Computed values

monoclinic SmAg2Zn in C2/c, #15 by HSE → computed band gap E_g 0.00 eV
rhombohedral HgCdSTe in R3m, #160, with the lattice vectors of HgZnSTe by r²SCAN (remark: doubtful) → computed band gap E_g 0.00 eV
As5P, sheet, +0.75% biaxial strain in its plane by GGA-PBEsol (remark: without LO-TO splitting) → top zone-centre optical mode 363 cm^-1
monoclinic Cd2SnSe3S in Cm, #8, ε_[001] = +3.6%, uniaxial by HSE → CBM effective mass 0.20 m_0
tetragonal CaCoAgSi2 in I-4m2, #119 by SevenNet-0 (machine-learned potential) → min. optical phonon freq. at Γ (imag. as negative) 89.52 cm^-1
hexagonal Pd2AgCu2In in P-6m2, #187, external pressure of 12 GPa by r²SCAN → volume change -6.959 %
tetragonal HfTiZr4In4 in P4/m, #83 by r²SCAN → atomic volume 22.6 Å^3/atom
Ba2YNbO6 in Fm-3m, +2.4% biaxial strain in the (001) plane by GW (G₀W₀@PBEsol) → computed direct gap E_g,dir 4.337 eV; vs observed: unstrained Ba2YNbO6 (Fm-3m): band gap 3.8 eV (powder, diffuse reflectance)